Simulation summary

Co5Zr4Mg (P4/mmm) by r2SCAN (remark: doubtful) -> total magnetic moment per atom 0.37 μB per atom
BiIrO4 (C2/c) by r2SCAN -> theoretical bandgap energy 0.00 eV
BaAl2ZrO6 (R32) by B3PW91 -> theoretical smallest direct gap 4.918 eV
Ga7N2P2Sb3 (R3m) by vdW-DF2 -> DOS within ~0.4 eV of EF 0.127 states/eV per atom
AlCo5IrMo (Amm2) by AM05 -> DOS within ~0.2 eV of EF 1.180 states/eV per atom
Rb3KHg2Pb2 (Pm) by PET-OMAD-S (machine-learned potential) -> lowest optical phonon frequency at Γ (imaginary shown as negative) 28.48 1/cm
Ge2Sn3C3 (Pm), +1.5% uniaxial strain along [100] by PBEsol -> DOS within ~0.2 eV of EF 0.092 states/eV per atom, strain energy Es 1.367 meV atom⁻¹, σ (uniaxial, tension positive) 1.698 GPa
Al2In2PAs3 (Cmmm) by PBEsol (remark: doubtful) -> Im(ñ) at 589 nm 2.498
Mn12Si5 (R32) by PBEsol -> cell volume per atom 11.3 A^3/atom
MgHg2Be2Se5 (I-4m2) by PBEsol -> cell volume per atom 23.1 A^3/atom
InPt2Er2 (P4/mbm) by SevenNet-0 (machine-learned potential) (remark: without LO-TO splitting) -> top zone-centre optical mode 130 1/cm
MnO2 (Pnnm), ε_biax = +1.5% in the (001) plane by LDA -> DOS within ~0.2 eV of EF 0.271 states/eV per atom, maximum site-projected spin moment 2.579 Bohr magnetons [measured: unstrained MnO2 (rutile, P42/mnm): ordered moment = 2.34 μB (for Mn, neutron scattering)]
GaIn7Te3Se5 (P3m1) by HSE06+D3 -> theoretical bandgap energy 0.73 eV
Co3GeTe4 (I-42m) by PET-OMat-S (machine-learned potential) -> bulk elastic modulus 32 GPa
Ni3MoSi5 (P3m1) by PBEsol+DMFT -> largest local d moment surviving at long times in the paramagnet 0.192 Bohr magnetons, maximum instantaneous local moment of a d shell 1.777 Bohr magnetons, quasiparticle mass renormalization 1.137
Zn3WN4 (I-42m) by PBEsol (remark: doubtful) -> directionally averaged hole effective mass (harmonic mean) 0.833 m₀
InB2 (P6/mmm) by HSE06 -> DOS within ~0.2 eV of EF 0.176 states/eV per atom, average band velocity magnitude at EF 17.46 10⁵ m/s
La2CoNiCu2Si4 (P4mm), +3% biaxial strain in the (110) plane by r2SCAN -> 589 nm reflectivity 45.86 %, refractive index at a wavelength of 589 nm 2.424, Im(ñ) at 589 nm 2.487, refractive index at a wavelength of 193 nm 1.713, Im(ñ) at 193 nm 2.214
GaS (R-3m), pressure: 4 GPa by r2SCAN+D3(BJ) -> cell volume per atom 19.7 A^3/atom [measured: GaS (P63/mmc) at ambient pressure: volume = 21.57 Å³/atom (diffraction)]
GaCo2Ge (Fm-3m), +2.25% uniaxial deformation along [111], cell otherwise fixed by PBEsol -> total magnetic moment per atom 0.30 μB per atom
Sn2PbSr3O9 (P-3m1) by SCAN -> ΔEf -2.28 eV per atom
MnK2GeF6 (R-3), up-up-down magnetic order by PBEsol -> theoretical bandgap energy 2.11 eV
C4H12Cl6O4Ta2 (P-1) by MACE-MPA-0+D3(BJ) (machine-learned potential) -> ΔEf -1.01 eV per atom
Cd5SnS3TeSe2 (Cm) by PET-OMat-S (machine-learned potential) -> lowest optical phonon frequency at Γ (imaginary shown as negative) -56.29 1/cm
PbTl2BeTe4 (Fmm2) by PET-OMat-S (machine-learned potential) -> ΔEf -0.20 eV per atom
WS2 (P-6m2) by GFN1-xTB (tight binding) (remark: doubtful: it relaxed to a cell whose proportions differ from the given one's by over 8%) -> electron effective mass 0.66 m₀
MnTaSe5 (P2_1/m), non-spin-polarized by HSE06 -> DOS within ~0.4 eV of EF 0.270 states/eV per atom
Pt2NbSe5Te (P3m1) by rVV10 -> density 7.918 g/cc, mean nearest-neighbour distance 2.615 Å, a 3.761 Å, c-axis length 17.22 Å, mean distance between the niobium site and the 6 closest atoms 2.766 Å
Ba2Ca2SbBiSe (I4mm) by HSE06 -> a 5.388 Å, c-axis length 18.20 Å, density 4.806 g/cc, mean nearest-neighbour distance 3.085 Å
Hf3Zr3GaBi2 (P-62m) by MACE-MPA-0 (machine-learned potential) -> ΔEf -0.36 eV per atom
SiGeO4 (Cmmm) by r2SCAN -> Voigt–Reuss–Hill shear modulus 182.2 GPa, aggregate Young's modulus Y (VRH) 449.6 GPa, isotropic aggregate VS 5.845 km s⁻¹, Debye temperature (elastic) 943.1 K
Ag6Au2As (Immm) by WC (remark: doubtful: it includes the strain energy of another functional's geometry) -> ΔEf 0.01 eV per atom